Calculated properties

Q: What does HSE06 hybrid DFT give for SbGaO2Se (P4mm) (-0.75% biaxial strain in the (001) plane)?
A: The a is 3.722 Å, the c lattice constant is 5.857 Å, the density ρ is 6.191 g/cc, the average distance from each atom to its closest neighbor is 2.122 Å, the shortest Ga–neighbor distance in the first coordination shell is 2.003 Å and the longest Ga bond length in the first coordination shell is 2.003 Å.

Task: estimate the r2SCAN meta-GGA result for SrMgAg5 (I-4m2) (+0.5% biaxial strain in the (001) plane).
Answer: a 7.301 Å, c lattice constant 5.466 Å, density ρ 7.424 g/cc, average distance from each atom to its closest neighbor 2.848 Å, shortest Mg–neighbor distance in the first coordination shell 2.733 Å and longest Mg bond length in the first coordination shell 2.978 Å

Q: What does r2SCAN meta-GGA give for W2MoCo3 (Pmm2) (at a pressure of 1.5 GPa)?
A: The a is 2.667 Å, the b is 3.530 Å, the c lattice constant is 8.224 Å, the density ρ is 13.73 g/cc, the average distance from each atom to its closest neighbor is 2.541 Å and the shortest Mo–neighbor distance in the first coordination shell is 2.597 Å.

Task: estimate the r2SCAN meta-GGA result for ordered Sn0.25Ge0.75S (Pmmm) (at a pressure of 1.5 GPa).
Answer: a 3.854 Å, b 5.471 Å, c lattice constant 7.739 Å, density ρ 4.731 g/cc, average distance from each atom to its closest neighbor 2.693 Å and shortest Sn–neighbor distance in the first coordination shell 2.735 Å

Task: estimate the GGA-PBEsol result for Fe6CoNi5 (P2/m) (at 6 GPa).
Answer: a 6.014 Å, b 2.446 Å, c lattice constant 8.537 Å, density ρ 9.091 g/cc, average distance from each atom to its closest neighbor 2.441 Å and shortest Fe–neighbor distance in the first coordination shell 2.435 Å

Q: What does r²SCAN+D3(BJ) give for naphthalene (P2_1/c)?
A: The a is 7.729 Å, the b is 5.870 Å, the density ρ is 1.291 g/cc, the average distance from each atom to its closest neighbor is 1.120 Å, the β (conventional cell) is 114.3 deg and the shortest H–neighbor distance in the first coordination shell is 1.083 Å.
When C10H8 (P21/c) is measured, a = 5.708, b = 9.068, c = 14.421 Å (single crystal, 173 K, single-crystal X-ray diffraction, on the paper's own axes).

Task: estimate the r2SCAN meta-GGA result for C14H18Br2I2N2 (P-1) (remark: doubtful).
Answer: a 7.749 Å
In experiments on it, a = 7.578, b = 8.261, c = 8.58 Å (single crystal, 120 K, single-crystal X-ray diffraction, on the paper's own axes).

Q: What does r2SCAN meta-GGA give for Ti5NbC2As2 (Amm2)?
A: The a is 8.176 Å, the b is 3.292 Å, the c lattice constant is 10.31 Å, the density ρ is 6.056 g/cc and the average distance from each atom to its closest neighbor is 2.226 Å.